Formula & Symmetry & Functional & Theoretical energy band gap [eV] & experiment \\
\hline
Sr4GeSiB4O14 & P1 & HSE06 & 6.02 & - \\
Mg$_{2}$Ti$_{3}$O$_{8}$ & P1, no. 1 & PBE0 & 5.38 & - \\
BeInAlS$_{4}$ & I$\bar{4}$, no. 82 & G0W0 with spin-orbit coupling & 4.20 & - \\
SnTa$_{2}$MoSe$_{3}$S$_{3}$ & P6$_{3}$, no. 173 & HSEsol & 1.05 & - \\
Cs$_{3}$VTe$_{3}$Se & Pnma, no. 62 & HSE06 & 1.75 & - \\
YPaO$_{4}$ & P4/mmm, no. 123 & HSE06 & 4.13 & - \\
indium(II) sulfide (InS) & R$\bar{3}$m, no. 166 & HSE06 & 1.61 & InS (Pnnm): band gap 1.9 eV (single crystal, 300 K, optical measurements) \\
ScIrSeS$_{2}$ & Pnma, no. 62 & HSE06+D3 & 1.81 & - \\